[r2SCAN+U] AgCrCsFeO9V2 (space group P2_1/m, #11): calculated min. direct gap = 1.63 eV
[r2SCAN+rVV10] TiPt3Sb5 (space group P21): formation energy per atom = -0.5 eV per atom
[r²SCAN] Bi2MgO8Pb (space group Imm2, #44): formation energy per atom = -1.3 eV per atom
[r²SCAN] As3Ba3Rh (space group F-43m, #216) (remark: the magnetic order is undecided): net magnetic moment μ = 0.1 Bohr magnetons per atom
[r²SCAN] TiNb2MoAs4 (space group Pm), (210) surface: surface energy per unit area = 1.5 J m⁻²
[HSE06] CoKO2 (space group I-42d, #122): atomic volume = 15 Å³ per atom [experiment: CoKO2 (P4/nmm): volume 14.36 Å³/atom (diffraction)]
[r2SCAN+U] Co3Fe7GeO16Zn (space group P1, #1): net magnetic moment μ = 0.5 Bohr magnetons per atom
[r²SCAN] PbPd2Sc (space group Fm-3m, #225): modulus of rigidity = 27.4 GPa, modulus of elasticity = 77 GPa
[HSE06 fit to orders] CrCuF8 (space group Cmcm, #63), transition: Curie: Weiss temperature θ from exchange constants fitted to HSE06 spin-configuration energies = -306 K, spin-wave bandwidth (HSE06, total-energy mapping) = 138 meV
[r²SCAN] NaMoRe2O6 (space group P-1): mass density = 8.86 g/cm^3, energy above the convex hull of competing phases = 68 meV atom⁻¹, total density of states (TDOS) at EF = 0.10 per eV per atom
[the learned potential PET-MAD, at its own relaxed structure and not DFT's] Ga (space group Immm, #71): equilibrium volume predicted by a machine-learned interatomic potential = 19.97 Å³ per atom, MLIP formation energy (MLIP-relaxed structures) = 0.014 eV per atom, formation energy with respect to competing phases, with relaxations and energies from the same ML interatomic potential = 14 meV atom⁻¹ [experiment: Ga (Cmcm): volume 18.68 Å³/atom (257 K, diffraction)]
[r2SCAN+U] Mn2MoO6 (space group Cm, #8): energy lowering from the trial's own spin structure to the most stable one found, whether collinear or non-collinear = 0.0 meV per magnetic atom, energy lowering due to spin noncollinearity with the structure frozen = 0.0 meV per magnetic atom, energy gain of noncollinear order over the lowest collinear state = 0.0 meV per magnetic atom, E(lowest coplanar or collinear) − E(noncoplanar) = 0.0 meV per magnetic atom, energy gain of the most stable spin configuration, collinear or otherwise, over ferromagnetic alignment = 0.0 meV per magnetic atom, net magnetization μ₀M with unconstrained spin directions = 0.77 T
[GGA-PBEsol] FeN4Th2 (space group I4/mmm, #139): bulk modulus K = 230 GPa
[r2SCAN+rVV10] BiPTa7 (space group Pmmn, #59): net magnetic moment μ = 0.0 Bohr magnetons per atom
[r²SCAN] Al8Nb7O32Ta (space group P2, #3): net magnetic moment μ = 0.0 Bohr magnetons per atom
[r²SCAN] chalcopyrite As2GeMg: formation energy per atom = -0.4 eV per atom